We ran r2SCAN+rVV10 on NaCuZnTe2 in I-4m2 and found that its atomic volume is 24.8 A^3/atom. When PbTa2Se4 in Imm2 is calculated with r²SCAN, the atomic volume is 24.5 A^3/atom. We ran PBE on SrLaTl2 in Fm-3m and found that its atomic volume is 33.1 A^3/atom. We ran r2SCAN+rVV10 on orthorhombic Al(SCN)Cl$_{2}$ in Pmc2$_{1}$, No. 26 and found that its atomic volume is 18.9 A^3/atom. We ran r²SCAN on hexagonal SrCuGa in P6$_{3}$/mmc, No. 194 and found that its atomic volume is 23.9 A^3/atom. When PtSnS in Pca21 is calculated with r²SCAN, the atomic volume is 19.5 A^3/atom. When monoclinic RbSbCl$_{2}$F$_{2}$ in P2$_{1}$/m, No. 11 is calculated with r²SCAN, the atomic volume is 25.6 A^3/atom. We ran r2SCAN+rVV10 on AgAuCl4 in I4/mcm and found that its atomic volume is 23.0 A^3/atom. As measured, AgAuCl4 (C2/c) has a volume of 24.88 Å³/atom (diffraction). When orthorhombic YPTe in Pnma, No. 62 is calculated with r²SCAN, the atomic volume is 24.9 A^3/atom. We ran r²SCAN on cubic RuTeSe in P2$_{1}$3, No. 198 and found that its atomic volume is 20.0 A^3/atom. When Li3Cu6Cl5 in P4/mmm is calculated with optB86b-vdW, the atomic volume is 16.1 A^3/atom. We ran r2SCAN+rVV10 on tetragonal Sr$_{3}$SnCl$_{8}$ in I4/mmm, No. 139 and found that its atomic volume is 27.7 A^3/atom. When LuIr2BeB in P4/nmm is calculated with r²SCAN, the atomic volume is 13.6 A^3/atom. We ran rev-vdW-DF2 on SnGe2Te3 in P3m1 and found that its atomic volume is 29.1 A^3/atom. When BaCaOsH6 in F-43m is calculated with PBE, the atomic volume is 12.8 A^3/atom. We ran r2SCAN+rVV10 on LaRuBr in P-3m1 and found that its atomic volume is 28.5 A^3/atom.